First-principles data

When a (001) film of FeMoSi2 (about 9 Å thick (on the ordered crystal's own axes), with Ta for the outermost Mo) is calculated with DFT-PBEsol, the density of states within about 0.2 eV of the Fermi energy is 0.710 states/eV per atom, the electron spin polarization in an energy window around E_F is -24.76 % and the max. atomic spin moment m_s is 0.901 μ_B.
We ran DFT-PBEsol on a CdMnTe2(11-20) slab in P-3m1 (film thickness 8.1 Å) and found that its max. atomic spin moment m_s is 4.151 μ_B.
When a TiGeSi(100) slab in Fdd2 (film thickness 6.1 Å) is calculated with DFT-PBEsol, the density of states within about 0.2 eV of the Fermi energy is 0.744 states/eV per atom.
We ran DFT-PBEsol on Sc2InAl3N6 in P31m (remark: without LO-TO splitting) and found that its highest optical phonon frequency at Γ is 691 cm^-1.
When CdZn4Te5 in R3m is calculated with DFT-PBEsol, the directionally averaged hole effective mass (harmonic mean) is 0.219 m_e.
As measured, bulk Cs2O (R-3m) has a smallest direct gap of 2.2 eV (powder, 4.2 K, optical absorption). We ran DFT-PBEsol on an anti-CdCl2-type Cs2O(11-20) slab (film thickness 8.2 Å) and found that its calculated E_g^dir is 0.933 eV.
We ran DFT (LDA) on a (100) film of ThPd2Si2 (about 10 Å thick, with Ni for the outermost Pd) and found that its density of states within about 0.2 eV of the Fermi energy is 0.724 states/eV per atom.
We ran MACE-MPA-0 (machine-learned potential) on SrCaTiSnO6 in I-4 and found that its heat of formation is -2.82 eV per atom.